Computed values

1. MgCdZnSeS$_{2}$ (C2, no. 5): HSE06 calculated band gap 2.8 eV
2. V2TiMoO8 (001) (Immm), t_film = 9.8 Å: HSE06 (remark: doubtful) calculated band gap 0.2 eV
3. GaAlSe$_{3}$ (R3c, no. 161): GW (G0W0 from r2SCAN) calculated band gap 1.2 eV
4. (110)-oriented ordered LaSe$_{0.8}$S$_{0.2}$ surface (I4/mmm, no. 139), film 6.0 angstroms in thickness: r²SCAN calculated band gap 0.0 eV
5. Ba4PBiO (I4mm), (100) surface, 5.1 Å film: GGA-PBEsol calculated band gap 0.6 eV
6. LaCsSeTe (R3m, no. 160): r²SCAN calculated band gap 2.1 eV
7. Cr6SnSi (Pm-3): HSE06 calculated band gap 0.0 eV
8. SnGe (P63mc), (10-10) surface, 7.5 Å film, hydrogen-capped: HSE12s calculated band gap 1.3 eV
9. (100)-oriented Na$_{2}$BaSiSe$_{4}$ surface (I-42m, no. 121), film 11.1 angstroms in thickness: HSE06 calculated band gap 3.1 eV
10. PtI3 (P321): HSE06 calculated band gap 0.0 eV
11. (11-20)-oriented Sc$_{2}$SiS surface (R-3m, no. 166), film 9.2 angstroms in thickness: GGA-PBEsol calculated band gap 0.0 eV
12. In2Al3P3As2 (Cm), (010) surface, 8.1 Å film: HSE06 calculated band gap 1.9 eV
13. (11-20)-oriented Pt$_{2}$SnBi surface (P-6m2, no. 187), film 8.5 angstroms in thickness: HSE06 calculated band gap 0.0 eV
14. (11-20)-oriented SrCuBi surface (P-6m2, no. 187), film 9.1 angstroms in thickness: GGA-PBEsol calculated band gap 0.0 eV
15. (110)-oriented Ta$_{3}$Cr surface (P4/mmm, no. 123), film 6.7 angstroms in thickness: LDA calculated band gap 0.0 eV
16. (11-20)-oriented TaWMo$_{4}$Al$_{2}$ surface (R-3m, no. 166), film 6.6 angstroms in thickness: GGA-PBEsol calculated band gap 0.0 eV
17. (001)-oriented ReAl$_{12}$ surface (Im-3, no. 204), film 7.5 angstroms in thickness: HSE12s calculated band gap 0.0 eV
18. BeZnS$_{2}$ (Pmn2$_{1}$, no. 31): HSE12s calculated band gap 3.9 eV
19. V2Pd3 (I4/mmm), (110) surface, 3.8 Å film: r2SCAN+D3(BJ)-ATM calculated band gap 0.0 eV
20. (110)-oriented Y$_{5}$PdCu$_{4}$ surface (P4/mmm, no. 123), film 7.3 angstroms in thickness: r²SCAN calculated band gap 0.0 eV
21. Cd4ZnSeTe4 (Cm), (010) surface, 4.5 Å film: HSE06 calculated band gap 2.8 eV
22. (100)-oriented In$_{5}$GaP$_{6}$ surface (C2, no. 5), film 18.5 angstroms in thickness: LDA (remark: doubtful: the result may owe much to the strain of another method's geometry) calculated band gap 0.9 eV
23. Zr5Al3 (I4/mcm), (101) surface, 7.2 Å film: HSE06 calculated band gap 0.0 eV
24. (100)-oriented TaMoO$_{4}$ surface (Cmmm, no. 65), film 6.9 angstroms in thickness: BEEF-vdW calculated band gap 0.0 eV
25. (110)-oriented MgScZr$_{2}$ surface (Pmm2, no. 25), film 7.7 angstroms in thickness: HISS calculated band gap 0.0 eV
26. La$_{2}$Ni$_{2}$In (P4/mbm, no. 127): WC calculated band gap 0.0 eV [lab value: band gap 0 eV (tetragonal Mo2FeB2 type, metallic, no gap)]
27. (010)-oriented Fr$_{4}$RbBr$_{5}$ surface (Immm, no. 71), film 10.9 angstroms in thickness: HSE06 calculated band gap 4.9 eV
28. (010)-oriented AgCu$_{5}$ surface (Cmmm, no. 65), film 21.9 angstroms in thickness: HSE06 calculated band gap 0.0 eV
29. (110)-oriented ZrInSn$_{2}$ surface (P4/mmm, no. 123), film 10.9 angstroms in thickness: GGA-PBEsol calculated band gap 0.0 eV
30. PbSnTe$_{2}$, (11-20) slab, film thickness ~9 Å, {110}-oriented with respect to the parent cubic axes: r²SCAN calculated band gap 0.7 eV
31. LaRhSi (P213), (001) surface, 6.3 Å film: PBEsol+DMFT calculated band gap 0.0 eV [lab value: bulk LaRhSi (cubic, P213): band gap 0 eV (a metal, no gap)]
32. (11-20)-oriented GaAl$_{3}$BAs$_{5}$ surface (R3m, no. 160), film 5.8 angstroms in thickness: HSE06 calculated band gap 0.4 eV